DFT results

When Cd6Se5Te (No. 156) is calculated with DFT-r2SCAN (remark: without LO-TO splitting), the top optical phonon is 198 cm-1. We ran DFT-PBEsol on W3Nb (Pmm2) and found that its lowest optical phonon at the zone centre (negative if imaginary) is 95.35 cm⁻¹, its electron-phonon coupling constant λ is 0.620 and its electrons' mean free path at 300 K is 3.748 nm. When Zr2NbCN (No. 5) is calculated with DFT-HSE06, the energy of formation is -1.08 eV/atom. We ran PET-OMAD-S (machine-learned potential) on MgGeN2 (R-3m) and found that its volume is 9.5 Å³/atom. We ran MGGAC on Ga3Al2As4Sb (No. 160) and found that its calculated band gap is 1.13 eV. When HgAl2 (No. 225) (on the lattice of AuAl2) is calculated with LDA (VWN), the calculated band gap is 0.00 eV. When GeSi9 (No. 82) is calculated with DFT-PBEsol, the lowest optical phonon at the zone centre (negative if imaginary) is 146.6 cm⁻¹, the mean electronic relative permittivity is 13.66, the mean lattice thermal conductivity at 300 K is 44.97 W/(m K), the lattice thermal conductivity across the c axis at 300 K is 44.84 W/(m K), the lattice thermal conductivity along the c axis at 300 K is 45.23 W/(m K) and the mean lattice thermal conductivity at 300 K with a single isotope of each element is 48.19 W/(m K). As measured, Si0.9Ge0.1 (alloy, Fd-3m) has a thermal conductivity of 10 W/(m K) (323 K, approximate value, thin film). We ran DFT (LDA) on Cu2TeI6 (No. 148) and found that its energy of formation is -0.44 eV/atom. When Cd4SnSe3Te2 (No. 160) is calculated with DFT-PBEsol, the energy of formation is -0.39 eV/atom. When Ag2O (No. 225) is calculated with DFT (LDA), the volume is 14.5 Å³/atom. As measured, Ag2O (Pn-3m) has a volume of 17.50 Å³/atom (diffraction). We ran DFT-r2SCAN on AlB2-type BaGa2 and found that its volume is 28.9 Å³/atom. When Ba2Sb2O5 (P21/c) is calculated with DFT-r2SCAN, the static permittivity is 56.9.